| Formula | Space group | System | measured | Method | Remark | Result |
|---|---|---|---|---|---|---|
| BAs | P6_3/mmc, #194 | -1.5% (0001) biaxial strain | unstrained BAs (zinc blende, F-43m): highest zone-centre phonon = 698 cm⁻¹ (single crystal, 294 K, Raman spectroscopy) | rev-vdW-DF2 | without LO-TO splitting | highest-frequency Γ mode without LO–TO splitting 861 cm^-1 |
| TiCo6Ge6 | P6/mmm, #191 | +2% (11-20) biaxial strain, out-of-plane dimension fixed | - | TPSS | - | DOS near E_F (about ±0.4 eV) 0.790 states/eV per atom |
| ZrNbW2N4 | Pmm2 | - | - | DFT (r2SCAN) | - | a 2.953 Å; b-axis length 5.658 Å; unit-cell edge length c 5.113 Å; density 11.81 g/cm³; nearest-neighbor distance averaged over all atoms 2.177 Å; minimum distance from N to its nearest neighbors 2.146 Å |
| Na7AgB4O10 | P1, #1 | - | - | DFT (PBE) | - | electron band mass 0.56 m₀ |